formula	symmetry	system	theory	remark	result	measured
AgAlTe2	I-42d	Cl substituting for Te, 1 in 16	AM05	doubtful: it includes the strain energy of another functional's geometry	substitutional energy 0.69 eV	-
Ba$_2$BiSbO$_6$	R$\bar{3}$	-	r2SCAN meta-GGA	-	volume 15.7 A^3/atom	volume 15.66 Å³/atom (diffraction)
LiGaS$_2$	I$\bar{4}$2d	-	r2SCAN meta-GGA	-	elastic-constant Debye temperature T$_D$ 348.1 K	-
Fe$_2$Pd$_3$Au	P4/mmm	(110) surface, 3.9 Å film	r2SCAN meta-GGA	-	surface energy 1.70 J/m^2	-
Ba$_2$Au$_6$SiGe	P4mm	-	r2SCAN meta-GGA	-	theoretical density 11.15 g cm⁻³; mean NN distance 2.671 angstrom; mean bond length at the Ge site for 5-fold coordination 2.607 angstrom; mean bond length at the Si site for 5-fold coordination 2.487 angstrom	-
PtBr$_2$I$_2$	C2/m	chromium on the platinum site ($\mathrm{Cr_{Pt}}$), 1 in 5	DD-RSH-CAM	doubtful: the moment doesn't fit the electron count, so bands are partly filled on this k-mesh	net magnetic moment of the simulation cell (spin only) 2.999 Bohr magnetons; maximum local spin moment 3.252 Bohr magnetons	-
SrCaRh$_2$Ge$_2$	P4mm	-	PBEsol+DMFT	-	maximum long-time d-shell magnetic moment in the paramagnetic phase 0.024 Bohr magnetons; max. instantaneous d moment 1.154 Bohr magnetons	-
GeI$_2$	P6$_3$mc	-	HSEsol	-	calculated minimum vertical band gap 2.561 eV; direction-averaged hole mass m$_h$ (harmonic mean) 1.291 m₀	GeI2 (P-3m1): band gap 2.59 eV (optical measurement)
K$_4$Pd$_2$Te$_3$Se	Cm	-	DFT (PBEsol)	-	effective mass of electrons 0.51 m₀	-
Mg$_2$Ge$_3$O$_8$	C2/m	-	BLYP	-	direction-averaged hole mass m$_h$ (harmonic mean) 2.795 m₀	-
Sc$_3$Zn$_4$Al$_2$	C2/m	(001) surface, 21.8 Å film	HSE06 hybrid DFT	-	calculated band gap E$_g$ 0.00 eV	-
HfMo$_2$Ga$_2$	P4/mbm	-	PET-MAD-S 1.6 (machine-learned potential)	-	stiffness matrix element C44 120.2 GPa; Poisson's ratio (Voigt–Reuss–Hill average) 0.232; longitudinal wave velocity of the polycrystalline aggregate 5.427 km s⁻¹; transverse wave speed c$_T$ in a polycrystalline solid 3.205 km s⁻¹; elastic-constant Debye temperature T$_D$ 417.7 K	-
Rh$_4$Pt$_5$Zn	P4/mmm	(101) surface, 10.8 Å film	r2SCAN meta-GGA	-	work function φ 4.83 eV	-
Ba2CuGe3	Fmmm	neutral Ge vacancy (site 2 of 2), 24-atom cell, from the pure elements	PET-MAD-S 1.6 (machine-learned potential)	-	E$_f$ 1.88 eV	-
Fe$_4$Co$_6$AlGa	C2/m	-	MACE-MPA-0 (machine-learned potential)	-	arithmetic mean of the Voigt and Reuss shear moduli 96.83 GPa; Young's modulus (Voigt–Reuss–Hill average) 249.0 GPa; highest zone-center phonon frequency of the computed cell 343.8 cm⁻¹; energy of mixing ΔE$_{mix}$ (reference states: Fe$_2$Co$_3$Al and Fe$_2$Co$_3$Ga, both in space group Cmmm) 0.913 meV per atom; Poisson's ratio (Voigt–Reuss–Hill average) 0.286; longitudinal wave velocity of the polycrystalline aggregate 6.372 km s⁻¹	-
InGa$_4$NAs$_4$	R3m	(11$\bar{2}$0) surface, 3.9 Å film	HSE06 hybrid DFT	-	electron affinity (EA) 3.23 eV	-